Computed values

Q: What does PBEsol give for tetragonal Li4OBrI [I4mm, tetragonal]?
A: The volume is 16 Å³/atom.

Q: What does r2SCAN give for tetragonal LiAgAl2S4 [I-4, tetragonal]?
A: The volume is 21 Å³/atom.

Task: estimate the PET-OMat-S (machine-learned potential) result for stannite Cu2ZnSnS4 (ε_[100] = -1.5%, uniaxial).
Answer: volume 20 Å³/atom
Measurements on unstrained Cu2ZnSnS4 (I-4) find a volume of 20.02 Å³/atom (293 K, diffraction).

Task: estimate the PET-OMat-S+D3(BJ) (machine-learned potential) result for tetragonal CoGa2Se4 [I-42m, tetragonal].
Answer: volume 23 Å³/atom

Q: What does PBEsol give for LaIrH6 [R-3m] (-1.2% biaxial strain in the (11-20) plane)?
A: The volume is 9 Å³/atom.

Task: estimate the HSE06 result for tetragonal TiNbAu [P4/nmm, tetragonal] (under 4 GPa).
Answer: volume 17 Å³/atom

Task: estimate the r²SCAN-L result for ZrNbGaC [P63mc].
Answer: volume 16 Å³/atom

Q: What does PET-OMAD-S+D3(BJ) (machine-learned potential) give for orthorhombic GaAl2NP2 [Imm2, orthorhombic] (under 4.5 GPa)?
A: The volume is 16 Å³/atom.

Task: estimate the r2SCAN result for Cd4SSe3 [P-43m].
Answer: volume 28 Å³/atom

Task: estimate the r2SCAN result for monoclinic Nb6Pt3CuNi2 [C2/m, monoclinic] (under 5 GPa).
Answer: volume 15 Å³/atom

Task: estimate the EAM (force field) result for orthorhombic TaPt [Cmcm, orthorhombic].
Answer: volume 17 Å³/atom

Q: What does LDA give for orthorhombic InB3Sb2As2 [Amm2, orthorhombic]?
A: The volume is 19 Å³/atom.

Q: What does r2SCAN give for orthorhombic BaSrCu3O5 [Amm2, orthorhombic] (-1% (001) biaxial strain)?
A: The volume is 14 Å³/atom.

Task: estimate the HSE06 result for orthorhombic Zr2CoIr3In2 [C222, orthorhombic].
Answer: volume 17 Å³/atom

Task: estimate the HISS result for hexagonal Hf2CSb [P63/mmc, hexagonal].
Answer: volume 17 Å³/atom

Task: estimate the r²SCAN+rVV10 result for Cu3Au-type TiPt3 (under 4 GPa).
Answer: volume 15 Å³/atom
When TiPt3 (Pm-3m) at ambient pressure is measured, the volume is 14.80 Å³/atom (diffraction).

Q: What does PBEsol give for rhombohedral SrLa2SnO6 [R3, rhombohedral]?
A: The volume is 16 Å³/atom.

Task: estimate the rMS-RPBEl result for tetragonal Sb2O2Te [I4/mmm, tetragonal].
Answer: volume 19 Å³/atom

Q: What does PBEsol give for orthorhombic CaZnHf2O6 [Imm2, orthorhombic]?
A: The volume is 12 Å³/atom.

Task: estimate the r2SCAN result for hexagonal KNaS [P63/mmc, hexagonal].
Answer: volume 25 Å³/atom

Task: estimate the r2SCAN result for MgMoN2 [P63/mmc] (+2% biaxial strain in the (0001) plane).
Answer: volume 10 Å³/atom
Measurements on unstrained MgMoN2 (P63/mmc) find a volume of 9.68 Å³/atom (298 K, diffraction).

Task: estimate the MACE-MPA-0 (machine-learned potential) result for monoclinic CaGa2O4 [P21/m, monoclinic].
Answer: volume 12 Å³/atom
In the lab, CaGa2O4 (P21/c) shows a volume of 13.29 Å³/atom (diffraction).

Q: What does HSE06 give for orthorhombic Cu3Ni3Sn2 [Fmmm, orthorhombic] (-1.5% (100) biaxial strain)?
A: The volume is 13 Å³/atom.

Q: What does r2SCAN give for rhombohedral LiBiS2 [R-3m, rhombohedral] (+1.5% (0001) biaxial strain)?
A: The volume is 22 Å³/atom.

Q: What does r2SCAN give for cubic Y2ZnAl [Fm-3m, cubic]?
A: The volume is 23 Å³/atom.

Task: estimate the r2SCAN result for monoclinic BaYZnAg3 [Cc, monoclinic].
Answer: volume 25 Å³/atom

Q: What does PBEsol give for orthorhombic NbW2MoSi8 [Cmmm, orthorhombic]?
A: The volume is 14 Å³/atom.

Q: What does HSE06 give for V2WSi6 [C222]?
A: The volume is 13 Å³/atom.

Task: estimate the SevenNet-0 (machine-learned potential) result for cubic TiCu2Ga [F-43m, cubic].
Answer: volume 14 Å³/atom

Task: estimate the HSE06 result for hexagonal Sn5C [P-6m2, hexagonal].
Answer: volume 28 Å³/atom

Task: estimate the vdW-DF-cx result for orthorhombic PtAg5 [Cmmm, orthorhombic].
Answer: volume 17 Å³/atom

Q: What does r²SCAN+rVV10 give for trigonal ordered Ga0.625In0.375N [P3m1, trigonal]?
A: The volume is 13 Å³/atom.